r²SCAN+D3(BJ) run on beta-GaS (P63/mmc, hexagonal), under +2.4% shear between [1-100] and [0001] (remark: without LO-TO splitting) finished: highest zone-center phonon frequency = 367 cm⁻¹ [experiment: unstrained GaS (layered hexagonal, P63/mmc): highest zone-centre phonon 359 cm⁻¹ (Raman spectroscopy)]
GW (G0W0@PBE) run on In2O3 (Pbcn), +1.5% uniaxial strain along [010] finished: computed band gap = 1.78 eV [experiment: unstrained In2O3 (cubic, Ia-3): band gap 2.6 eV (indirect, forbidden)]